Within GGA-PBEsol, MnFe2Si3 (Cmmm, #65) is found to have a net magnetic moment of 0.67 μB per atom.

Within r2SCAN meta-GGA, AsGa3N4 (R3m, #160) (using the InGa3N4 cell parameters) is found to have a lowest optical phonon at the zone centre (negative if imaginary) of -67.97 cm⁻¹.

Within r2SCAN meta-GGA, Ti2Nb3Fe (R-3m, #166) is found to have a volume of 17.0 Å³ per atom.

In experiments on unstrained SrIn2O4 (Pnma), the static permittivity is 12.3 (polycrystal, 96.5% dense, microwave dielectric measurement). SrIn2O4 (Pnma) (-1.6% biaxial strain in the (001) plane) was studied in r2SCAN meta-GGA, where its static dielectric constant equals 12.4.

Within DFT-LDA, In3Al2GaP6 (C2/m, #12) (remark: doubtful: it includes the strain energy of another functional's geometry) is found to have a formation energy of -0.14 eV per atom.

Within OFR2, ZrAl3-type Pd3In (remark: doubtful: the average over energy may be far from the value at the Fermi level itself, and can even change the other way) is found to have a density of states within about 0.2 eV of the Fermi level of 0.452 states/eV per atom.

NaLaHfSnO6 (R3) was studied in r2SCAN meta-GGA, where its bulk modulus equals 159 GPa.

Zn4SSe2Te (Pmm2, #25) (under +3.6% shear between [100] and [010]) was studied in DFT-LDA (remark: without LO-TO splitting), where its highest zone-center phonon frequency equals 298 cm⁻¹.

Within r2SCAN+rVV10, BiTaO4 (I41/a, #88) is found to have a formation energy of -2.41 eV per atom.

YAg (Cmcm, #63) was studied in AM05, where its density of states within about 0.2 eV of the Fermi level equals 0.920 states/eV per atom and its mean Fermi velocity equals 2.766 10⁵ m/s.

Within PBEsol+DMFT, Ni3InSn2 (P6/mmm, #191) ((0001) biaxial strain, ε = +1.5%) is found to have a largest lasting moment of a d shell in the paramagnet of 0.034 μB, a largest instantaneous moment of a d shell of 0.962 μB and a mass enhancement of the quasiparticles of 1.233.

InTlBi2 (I-42d, #122) was studied in r2SCAN meta-GGA, where its lattice constant a equals 6.834 Å, its lattice constant c equals 13.66 Å, its density equals 7.676 g/cm³ and its mean distance to the nearest neighbour equals 2.944 Å.

Cd4Hg2S4TeSe (P1, #1) ((001) biaxial strain, ε = +3%) was studied in r2SCAN meta-GGA, where its energy relative to the unstrained cell equals 12.50 meV/atom and its mean in-plane stress, positive in tension equals 2.411 GPa.

Within r2SCAN meta-GGA, TaRh4Al5 (P4/mmm, #123) (using the TaNi4Al5 cell parameters) is found to have a mean distance to the nearest neighbour of 2.522 Å and a mean distance from the Rh site to its 8 nearest neighbours of 2.499 Å.

Within GGA-PBEsol, NbMoW10 (P-1, #2) is found to have an elastic Debye temperature of 383.3 K.

Within GGA-PBEsol, NaGeN (P63mc, #186) is found to have a formation energy of -0.23 eV per atom.

Within GGA-PBEsol, MgZn2Se3 (P3m1, #156) is found to have an elastic Debye temperature of 255.0 K.

Within HSE06+BSE, CdCN2 (R-3m, #166) ((11-20) biaxial strain, ε = +3%) is found to have a binding energy of the lowest direct exciton of 0.413 eV and a refractive index at 589 nm with excitons of 2.170.

In experiments on GeS2 (Fdd2), the volume is 24.82 Å³/atom (diffraction). Within GGA-PBEsol, GeS2 (Fdd2, #43) is found to have a volume of 27.5 Å³ per atom.

AgGaZn5 (P4/mmm) was studied in GGA-PBEsol, where its bulk modulus equals 80 GPa.

Within GGA-PBEsol, NaBC (P63/mmc, #194) ((0001) biaxial strain, ε = +3%) (remark: without LO-TO splitting) is found to have a highest zone-center phonon frequency of 939 cm⁻¹.

Within GGA-PBEsol, KGeO6I (P312, #149) (remark: without LO-TO splitting) is found to have a highest zone-center phonon frequency of 687 cm⁻¹.

ZrTi3Te8 (R-3m, #166) was studied in r2SCAN+D3(BJ), where its lattice constant a equals 7.629 Å, its lattice constant c equals 20.70 Å, its density equals 5.995 g/cm³ and its mean distance to the nearest neighbour equals 2.786 Å.

Within evGW@r2SCAN, SnSiO4 (Cmmm, #65) is found to have a theoretical band gap of 5.39 eV.